Computed values

formula; symmetry; case; theory; remark; formation enthalpy [eV atom⁻¹]; experimental value
BiSbTe3; Cm, No. 8; two-dimensional structure, thickness 1 layer; PBE+D3(BJ); -; 0.09; -
Hf2ZrW3N6; P3, No. 143; -; rSCAN; doubtful: it includes the strain energy of another functional's geometry; -1.20; -
ordered AuBr0.5Cl0.5; I-4m2, No. 119; -; PBE+D3(BJ); -; -0.18; -
In3Al3Sb2PAs3; P31m, No. 157; -; PBE; doubtful: it includes the strain energy of another functional's geometry; -0.27; -
M'-YTaO4; -; -; PBEsol; -; -3.37; formation enthalpy = -2067 kJ/mol (M' monoclinic, powder, 298 K, oxide melt solution calorimetry with literature oxide enthalpies)
InAlPSb; Pmm2, No. 25; -; PBE; -; -0.24; -
Ni6CuAu5; Pmm2, No. 25; -; PET-OMat-S (machine-learned potential); -; 0.20; -
ZnAlGaSe4; I-4, No. 82; -; PBEsol; -; -0.71; -
Sb4SeSTe4; Pm; -; PBE+D3(BJ); -; -0.16; -
MgCdZn2Ge2O8; Imm2, No. 44; -; PBEsol; -; -1.72; -
TaWCN; Cm, No. 8; -; WC; -; -0.83; -
HfGe2SiO8; Pmmm, No. 47; -; PBEsol; -; -2.37; -
HfSiO4; Cmmm, No. 65; -; PBE; doubtful: it includes the strain energy of another functional's geometry; -2.92; HfSiO4 (I41/amd): formation enthalpy = -2050 kJ/mol (powder, 298 K, drop solution calorimetry)
MgCd2ZnS4; Pm; -; r²SCAN; -; -1.06; -
TiCu2; Cmcm, No. 63; -; WC; doubtful: it includes the strain energy of another functional's geometry; -0.12; -
MgCd2Co3O6; Cm, No. 8; -; PBE; -; -1.04; -
Cs2SiF6; Fm-3m, No. 225; -; r2SCAN+rVV10; doubtful: it includes the strain energy of another functional's geometry; -3.47; formation enthalpy = -2801 kJ/mol (298 K)
CsRbSnI4Br2; I-4m2, No. 119; -; LDA; -; -1.37; -
Zr3CP; R3c; -; optB88-vdW; -; -0.88; -
HfNi4As2; P4_2/mnm, No. 136; -; LDA; doubtful: it includes the strain energy of another functional's geometry; -0.56; -
MoSSe; P3m1, No. 156; -; SCAN; doubtful: it includes the strain energy of another functional's geometry; -0.80; -
ScZr3Si4; Imm2, No. 44; -; PET-MAD-S 1.6 (machine-learned potential); -; -0.96; -
Pb4SnTe5; R-3m; -; PBEsol; -; -0.36; -
ThCr2Si2-type BaPd2As2; -; -; SevenNet-l3i5 (machine-learned potential); -; -0.77; -
Cd2P3Cl; C2/c; -; PET-OMat-S (machine-learned potential); -; -0.41; -
K2CdZnBi2; P-6m2; -; PBE+D4; doubtful: it includes the strain energy of another functional's geometry; -0.17; -
Ga3PO7; R3m, No. 160; -; PBE; doubtful: it includes the strain energy of another functional's geometry; -1.86; -
orthorhombic NiGe; Pnma; -; PBE; doubtful: it includes the strain energy of another functional's geometry; -0.30; -
CuInTe2; I-42d, No. 122; -; RPBE; -; -0.26; formation enthalpy = -107.1 kJ/mol
CsAlBr4; Pnma, No. 62; -; r²SCAN; doubtful: it includes the strain energy of another functional's geometry; -1.77; -
ZrTiO4; Pmc21; -; r²SCAN; doubtful: it includes the strain energy of another functional's geometry; -3.40; ZrTiO4 (orthorhombic alpha-PbO2 type, disordered, Pbcn): formation enthalpy = -2015 kJ/mol (powder, 298 K, oxide-melt solution calorimetry with tabulated oxide enthalpies)
BaCa2PbO; P4/mmm, No. 123; -; PBEsol; -; -1.47; -